CuAu-ordered GaP0.5As0.5, under biaxial strain of +1% in the (100) plane | GW (G0W0 from PBE) | theoretical smallest direct gap 1.334 eV [observed: GaP0.5As0.5 (alloy, F-43m): smallest direct gap = 2.04 eV (polycrystal, 1e+17 carriers per cm³, 300 K, electroreflectance)]
CuPt-ordered In0.5Al0.5P, uniaxial strain ∥ [11-20]: +2.25% | GW (G0W0 from LDA) | theoretical band gap 1.90 eV [observed: In0.5Al0.5P (alloy, F-43m): smallest direct gap = 2.69 eV (film, 5 K)]
ordered Sn0.3Si0.7 [I-4m2] | PET-OMAD-S (machine-learned potential) | volume 23.8 Å³ per atom
α-CsPbBr3 | WC (remark: doubtful: it includes the strain energy of another functional's geometry) | energy relative to the Pnma structure 28.29 meV/atom
Ge3C [P3m1] | DFT-PBE | energy of formation 0.54 eV per atom
Hf3SnO8 [Pmm2], uniaxial strain ∥ [100]: +2% | DFT-PBE (remark: doubtful) | hole mass (harmonic mean over directions) 1.536 m_e
ordered Mg0.5Cd0.5Te [I-42d] | DFT-PBE | volume 35.3 Å³ per atom
ordered SnS1.5Se0.5 [Pm] | PBE+D3 (remark: doubtful) | hole mass (harmonic mean over directions) 0.753 m_e
ordered Ga0.5Al0.5As [P3m1] | PET-OMat-S (machine-learned potential) | shear modulus (Hill average) 39.22 GPa | Young's modulus (Hill average) 97.47 GPa | energy relative to the Pmc21 structure -0.56 meV/atom
CsRbMnF6 [F-43m] | DFT (r2SCAN) | net moment 0.33 μB per atom
RbZn4As3 [P4/mmm] | PET-OMat-S (machine-learned potential) | volume 23.5 Å³ per atom [observed: volume = 22.52 Å³/atom (200 K, diffraction)]
wurtzite CuI, uniaxial strain ∥ [0001]: +0.8% | GFN1-xTB (tight binding) | energy relative to the unstrained cell 0.397 meV/atom | uniaxial stress, positive in tension 0.538 GPa
Nb2As3 [C2/m] | DFT-PBEsol | energy of formation -0.48 eV per atom
GaB5N3P3 [P-6m2], at a pressure of 1 GPa | HSE06@PBE | theoretical band gap 0.91 eV
epsilon-TiH2 [I4/mmm], -0.5% biaxial strain in the (110) plane | revPBE | density of states within about 0.2 eV of the Fermi level 0.497 states/eV per atom | mean Fermi velocity 2.011 10⁵ m/s | energy relative to the unstrained cell -0.196 meV/atom | mean in-plane stress, positive in tension -0.158 GPa
ordered W0.5Mo0.5C [Pmm2], uniaxial strain ∥ [010]: -0.8% | DFT-PBE | density of states within about 0.2 eV of the Fermi level 0.187 states/eV per atom | mean Fermi velocity 5.067 10⁵ m/s
InGaAlN3 [P3m1] | SevenNet-l3i5 (machine-learned potential) (remark: without LO-TO splitting) | top optical phonon 762 cm⁻¹
ordered Si0.5Sn0.5 [P63mc] | DFT-PBEsol | energy relative to the Cm structure 29.53 meV/atom
akimotoite (MgSiO3) [R-3] | rigid-ion Morse (force field) | volume 9.3 Å³ per atom [observed: volume = 8.75 Å³/atom (diffraction)]
Nb3MoO8 [C222] | DFT-PBEsol | density of states within about 0.4 eV of the Fermi level 0.171 states/eV per atom
ZnSnO2 [P4/nmm] | DFT (r2SCAN) (remark: doubtful: it includes the strain energy of another functional's geometry) | energy of formation -1.27 eV per atom
Y2V2AlSb [Amm2] | RPBE (remark: not the ground state; doubtful: it includes the strain energy of another functional's geometry) | energy of formation -0.24 eV per atom
Gd2NiAl3 [P63/mmc] | PBE+U | volume 19.4 Å³ per atom
ordered Sn0.5Si0.5O2 [F-43m] | SevenNet-l3i5 (machine-learned potential) | lowest optical phonon at the zone centre (negative if imaginary) -116.1 cm⁻¹